DFT results

Crystal & Space group & Case & lab value & Functional & Result \\
\hline
C18H18Br2N2O2 & P-1 & P = 1 GPa & - & GW (G0W0@PBEsol) & calculated energy band gap 5.32 eV \\
Ta2Co & I4/mcm & - & volume = 15.49 Å³/atom (diffraction) & HSE12+SOC & mean atomic volume 15.2 Å³ per atom \\
SrGaSiH & P3m1 & biaxially strained by +1.2% in the (10-10) plane & unstrained SrGaSiH (P3m1): volume = 19.00 Å³/atom (diffraction) & rev-vdW-DF2 & mean atomic volume 18.9 Å³ per atom \\
FePt2Pd6 & C2/m & +4.5% shear, axes [001] and [010] & - & HSE06 & calculated energy band gap 0.00 eV \\